First-principles data

| Formula | Symmetry | experimental value | Theory | Remark | Result |
|---|---|---|---|---|---|
| Cs$_{3}$BP$_{2}$ | No. 15 | - | r2SCAN+rVV10 | - | highest phonon frequency 1169 cm-1; highest longitudinal phonon frequency at gamma 1169 cm-1; mean phonon frequency 190 cm-1; Debye temperature of the mean phonon frequency 365 K; widest phonon gap 632 cm-1; zero point energy 35.4 meV/atom |
| β′-AgZn | - | Debye temperature 217.1 K (polycrystal, calorimetric, adiabatic calorimetry) | r²SCAN | - | highest phonon frequency 182 cm-1; mean phonon frequency 112 cm-1; Debye temperature of the mean phonon frequency 215 K; widest phonon gap 0 cm-1; zero point energy 20.8 meV/atom; isochoric specific heat at 298 K 0.280 J/(g K) |
| Gd7YO12 | I212121 | - | r²SCAN | - | highest phonon frequency 587 cm-1; highest longitudinal phonon frequency at gamma 576 cm-1; mean phonon frequency 291 cm-1; Debye temperature of the mean phonon frequency 558 K; widest phonon gap 36 cm-1; zero point energy 54.1 meV/atom |
| Ca$_{5}$Sb$_{3}$F | No. 140 | - | r2SCAN+rVV10 | - | highest phonon frequency 333 cm-1; highest longitudinal phonon frequency at gamma 330 cm-1; mean phonon frequency 152 cm-1; Debye temperature of the mean phonon frequency 291 K; widest phonon gap 40 cm-1; zero point energy 28.2 meV/atom |
| Ca2MgRuO6 | P21/c | - | r²SCAN | may be too low, without LO-TO splitting | highest phonon frequency 745 cm-1 |
| Zn$_{3}$CoO$_{4}$ | No. 31 | - | r2SCAN+U | - | highest phonon frequency 569 cm-1; highest longitudinal phonon frequency at gamma 553 cm-1; mean phonon frequency 319 cm-1; Debye temperature of the mean phonon frequency 611 K; widest phonon gap 114 cm-1; zero point energy 59.3 meV/atom |
| RhSb | Pnma | - | r²SCAN | - | highest phonon frequency 219 cm-1; mean phonon frequency 142 cm-1; Debye temperature of the mean phonon frequency 272 K; widest phonon gap 0 cm-1; zero point energy 26.4 meV/atom; isochoric specific heat at 298 K 0.213 J/(g K) |
| AgCrO$_{2}$F$_{2}$ | No. 11 | - | r2SCAN+U | - | highest phonon frequency 845 cm-1; mean phonon frequency 304 cm-1; Debye temperature of the mean phonon frequency 584 K; widest phonon gap 63 cm-1; zero point energy 56.6 meV/atom; isochoric specific heat at 298 K 0.529 J/(g K) |